[r2SCAN meta-GGA] ordered Zr0.5Ti0.5Se0.5Te1.5 (Pm, No. 6), In atom occupying a Ti lattice site, 1 in every 4 substituted: electronic density of states near the Fermi level (within about 0.4 eV) = 0.281 states/eV per atom
[r2SCAN+D3(BJ)-ATM] Cu3V2O8 (P-1, No. 2): maximum spin magnetic moment on a single atom = 0.681 μB
[r2SCAN meta-GGA] Mg4YAg (Pmma, No. 51), (001) surface, film thickness 22.9 Å: average nearest-neighbor distance ⟨d_NN⟩ = 2.846 angstrom, height difference between the highest and lowest nuclei in the film = 21.03 angstrom, shortest interatomic distance = 2.719 angstrom
[r2SCAN meta-GGA] Mg3N2 (P6_3/mmc, No. 194), O atom occupying a N lattice site (6-fold site), 1 in every 28 substituted: a = 3.461 angstrom, length of lattice vector c = 12.16 angstrom, doped-site bond distance d_avg, averaged over the 6 nearest neighbours = 2.283 angstrom, change in average atomic volume = 0.800 %
[HSE06 hybrid DFT] LaIrAl3 (I4mm), (100) surface, 4.3 Å film: work function Φ = 3.0 eV
[r2SCAN meta-GGA] In2PAs (P4/mmm): ΔH_f = -0.1 eV atom⁻¹
[HISS] Zr5In (Cmmm, No. 65), (010) surface, film thickness 20.4 Å: work function Φ = 3.8 eV
[GAM] Mg4CuIn (C2/c, No. 15), (100) surface, film thickness 7.6 Å: work function Φ = 3.5 eV
[DFT (PBEsol)] Au5Zn2Ga2, (001) film, about 10 Å thick (on the ordered crystal's own axes), with Ag for the outermost Au: work function Φ = 4.3 eV
[DFT (PBEsol)] Ba8IrO2 (P-1), neutral Ba vacancy (11-fold site), 33-atom cell: electronic density of states near the Fermi level (within about 0.4 eV) = 0.906 states/eV per atom
[DFT (PBEsol)] MnCoZn2 (I4/mmm, No. 139), (100) surface, film thickness 3.6 Å: electronic density of states near the Fermi level (within about 0.2 eV) = 0.502 states/eV per atom, degree of spin polarisation around E_F = -36.97 %, maximum spin magnetic moment on a single atom = 3.377 μB
[r2SCAN meta-GGA] SiO2 (R32), (10-10) surface, 4.6 Å film: calculated VBM–CBM gap = 4.4 eV; vs measured: bulk SiO2 (quartz, P3121): band gap = 9.0 eV (approximate)
[MACE-MPA-0 (machine-learned potential)] Ni2AgCuAl6 (P3m1, No. 156), (11-20) surface, film thickness 4.1 Å: surface energy = 1.1 J m⁻²
[r2SCAN meta-GGA] Ta5Rh4Pd (P4/mmm, No. 123), (101) surface, film thickness 11.2 Å: average nearest-neighbor distance ⟨d_NN⟩ = 2.695 angstrom, height difference between the highest and lowest nuclei in the film = 10.41 angstrom, shortest interatomic distance = 2.618 angstrom
[r2SCAN meta-GGA] Y3GaSi3 (Imm2, No. 44), neutral Ga-on-Si antisite (3-fold site), 35-atom supercell: average outward displacement of the defect's nearest neighbors = 0.012 angstrom, maximum change in position of a host atom = 0.027 angstrom
[HSEsol] BaAg2IrF8 (P2/m, No. 10), neutral Li interstitial, 36-atom supercell: net magnetic moment of the simulation cell (spin only) = 2 μB, maximum spin magnetic moment on a single atom = 0.608 μB
[PET-OMat-S+D3(BJ) (machine-learned potential)] KAcSeTe (R3m, No. 160): elastic stiffness coefficient c11 = 62.21 GPa, elastic stiffness coefficient c12 = 18.27 GPa, elastic stiffness coefficient c13 = 20.29 GPa, elastic stiffness coefficient c33 = 37.94 GPa, elastic stiffness coefficient c44 = 22.67 GPa
[DFT (PBEsol)] U2PtC2 (I4/mmm, No. 139): electronic density of states near the Fermi level (within about 0.4 eV) = 1.761 states/eV per atom, degree of spin polarisation around E_F = 54.10 %, maximum spin magnetic moment on a single atom = 0.875 μB
[DFT-LDA] C54 TiSi2 (Fddd, No. 70), (110) surface, film thickness 8.2 Å: calculated VBM–CBM gap = 0.0 eV; vs measured: bulk TiSi2 (Fddd): band gap = 0 eV (a metal, no gap)
[DFT (PBEsol)] Hf2ZrN4 (Cmcm, No. 63): B_0 = 251 GPa
[MACE-MPA-0 (machine-learned potential)] Sc3CoRh2Pt6 (C2/m, No. 12): B_0 = 186 GPa
[r2SCAN meta-GGA] Pb7S3Se4 (Cm, No. 8), neutral Se-on-S antisite (site 2 of 3), 42-atom supercell: calculated largest energy gap near the Fermi level = 0.641 eV, calculated electronic gap between occupied and empty levels = 0.641 eV
[r2SCAN meta-GGA] BiO2 (C2/c), (001) surface, 9.3 Å film: calculated VBM–CBM gap = 0.0 eV; vs measured: bulk BiO2 (monoclinic, C2/c): optical gap = 2.0 eV (powder, UV-Vis diffuse reflectance)
[r2SCAN meta-GGA] YSc2N3 (P4/nmm, No. 129), (100) surface, film thickness 6.5 Å: surface energy = 2.4 J m⁻²